Fe3Rh4Cu [P4/mmm] was studied in GGA-PBEsol, where its cell parameter a equals 4.182 Å and its c lattice constant equals 5.896 Å.
Within GGA-PBEsol, Sn replacing vanadium in VW2B2 [P4/mbm, #127] (sublattice concentration 1/6) is found to have a substitutional energy of 4.15 eV.
TiTaNi2Si4 [Pmm2, #25] was studied in DFT-LDA, where its average volume per atom equals 12.8 Å^3/atom.
Within PET-MAD-S 1.6 (machine-learned potential), Te replacing P in NiAs-type aluminium phosphide (sublattice concentration 1/18) is found to have a substitutional energy of 0.34 eV.
Within TM, RbAu2PSe4 [I222, #23] (remark: doubtful: it includes the strain energy of another functional's geometry) is found to have a formation energy of -0.28 eV per atom.
Within GGA-PBEsol, Mo replacing W in Zr2W2C3 [R-3m, #166] (sublattice concentration 1/8) is found to have a mean density of states in a window of roughly ±0.4 eV centred on E_F of 0.315 states/eV per atom.
In experiments on bulk SiBiTe3 (R-3), the band gap is 0.25 eV (infrared absorption edge). Within sX-LDA, a sheet of SiBiTe3 [R-3, #148] (1 layer thick) is found to have a theoretical E_gap of 1.68 eV.
The neutral Mn vacancy in MnCoP6 [C2/m, #12] (vs. pure elements, 32 atoms/cell) was studied in r2SCAN meta-GGA, where its ΔE_f equals 3.77 eV.
The neutral Ti vacancy in LaYTiO5 [P1, #1] (32 atoms per supercell) was studied in HSE06 hybrid DFT, where its theoretical widest DOS gap near the Fermi level E_F equals 2.213 eV, its theoretical E_gap (HOMO-LUMO) equals 2.213 eV, its total magnetization of the cell equals 4 μB and its maximum site-projected spin moment equals 1.171 μB.
Within SevenNet-0 (machine-learned potential), the (10-10) surface plane of Y3NiZn2Al3 [P-62m, #189] (t_film = 6.0 Å) is found to have a surface formation energy of 1.06 J/m².
Within r²SCAN+rVV10, Rb2KMnF6 [I4/m, #87] (remark: doubtful) is found to have a theoretical widest DOS gap near the Fermi level E_F of 1.678 eV.
Within r2SCAN meta-GGA, the (0001) surface plane of IrZnIn2 [P63/mmc, #194] (t_film = 8.6 Å) is found to have an average distance from each atom to its closest neighbor of 2.693 Å, a height difference between the highest and lowest nuclei in the film of 7.111 Å and a shortest interatomic distance of 2.578 Å.
Within HSE06 hybrid DFT, the (11-20) surface plane of ordered Ta0.5Nb0.5W2 [P-3m1, #164] (t_film = 6.8 Å) is found to have a mean density of states in a window of roughly ±0.2 eV centred on E_F of 0.615 states/eV per atom.
Within DFT-LDA, Cu substituting for Zn in Mg5Ag2Zn [Pbam] (1 in 4) is found to have a mean density of states in a window of roughly ±0.4 eV centred on E_F of 0.280 states/eV per atom.
The (100) surface plane of TiRhPtZn [I-4m2, #119] (t_film = 6.0 Å) was studied in r²SCAN+SOC, where its work function Φ equals 4.54 eV.
The (001) surface plane of SrMgGe3 [Cmcm, #63] (t_film = 8.1 Å) was studied in GGA-PBEsol, where its average distance from each atom to its closest neighbor equals 2.737 Å, its height difference between the highest and lowest nuclei in the film equals 6.563 Å and its shortest interatomic distance equals 2.489 Å.